Computed values

HISS gives Ti3O4 [#139] a density of states within about 0.2 eV of the Fermi level of 0.220 states/eV per atom.

LDA gives CaZnOS [#186] (+1.5% strain along [11-20], no Poisson relaxation) a computed band gap of 2.94 eV. Experimentally, CaZnOS (P63mc) has an optical gap of 4.5 eV (the peak of the host exciton's band, not its onset, at 10 K, by luminescence excitation spectroscopy, on a powder).

HSE predicts that NiCdGa [#38] (remark: doubtful: the k-mesh, or the interpolation on it, may be too coarse) has a density of states within about 0.2 eV of the Fermi level of 0.318 states/eV per atom.

rVV10 gives Hf2SnSSe5 [#8] (+2% [010] uniaxial strain) an energy relative to the unstrained cell of 2.813 meV/atom and a uniaxial stress, positive in tension of 1.721 GPa.

GGA-PBEsol predicts that ordered K1.5Rb0.5AgBi [#6] has a formation energy of -0.30 eV/atom.

HSE12s gives h-BN [#194] a computed band gap of 5.68 eV. In experiments on BN (P63/mmc), the band gap is 5.95 eV (hexagonal, single crystal, direct, estimated from experiment).

optB88-vdW gives NaLi2AgI4 [I-42m] (-1.5% uniaxial strain along [110]) an energy relative to the unstrained cell of 0.011 meV/atom and a uniaxial stress, positive in tension of -0.124 GPa.

HSE predicts that ZnSiN2 [I-42d] (at 3 GPa) has a computed band gap of 4.61 eV.

r²SCAN predicts that LaGeN2F [Cmcm] has a mean electron effective mass of 0.69 m_e.

r²SCAN+rVV10 predicts that TiNiC [#189] (remark: doubtful: the average over energy may be far from the value at the Fermi level itself, and can even change the other way) has a density of states within about 0.2 eV of the Fermi level of 0.356 states/eV per atom.

mBEEF predicts that Zr3MoAu2 [P4/mmm] has a density of states within about 0.2 eV of the Fermi level of 0.842 states/eV per atom.

HSE gives Au5Ag [Cmmm] (-1% uniaxial strain along [010]) a computed band gap of 0.00 eV.

LDA predicts that Ti4AgAl3 [#139] has a formation energy of -0.34 eV/atom.

GGA-PBEsol gives In5GaAs2P4 [#5] a lowest optical phonon at the zone centre (negative if imaginary) of 57.14 cm⁻¹.

GGA-PBEsol gives In2SbS [#123] an elastic constant C33 of 132.2 GPa, an elastic constant C44 of 24.36 GPa, a Poisson's ratio (Hill average) of 0.288, a longitudinal speed of sound in a polycrystal of 4.004 km/s, a transverse speed of sound in a polycrystal of 2.185 km/s and an elastic Debye temperature of 249.1 K.

TPSS gives TiNbGa2As2 [#99] (lattice fixed to that of TiNbSi2As2) a density of states within about 0.2 eV of the Fermi level of 0.450 states/eV per atom.

r²SCAN predicts that Sc2GeS [#122] has a formation energy of -1.05 eV/atom.

r²SCAN gives Mg3Au4Sn [#229] a formation energy of -0.43 eV/atom.

G0W0+BSE predicts that CsOsF6 [#148] has a binding energy of the lowest direct exciton of 5.005 eV, an energy of the lowest bright exciton of 5.968 eV and a refractive index at 589 nm with excitons of 1.456.

GGA-PBEsol gives GaAl2N3 [I4/mmm] (-2.4% biaxial strain in the (001) plane) (remark: without LO-TO splitting) a highest zone-center phonon frequency of 695 cm-1.

HSE predicts that LaPdZn2 [R3m] has a density of states within about 0.2 eV of the Fermi level of 0.581 states/eV per atom and a mean Fermi velocity of 4.842 10⁵ m/s.

rev-vdW-DF2 predicts that SiSb2Te4 [#166] has a lowest optical phonon at the zone centre (negative if imaginary) of 37.81 cm⁻¹.

SG4 predicts that BaYCuSe3 [#63] has a volume of 24.7 Å³/atom.

LAK gives MgHfPd2 [#225] a density of states within about 0.2 eV of the Fermi level of 0.536 states/eV per atom and a mean Fermi velocity of 6.489 10⁵ m/s.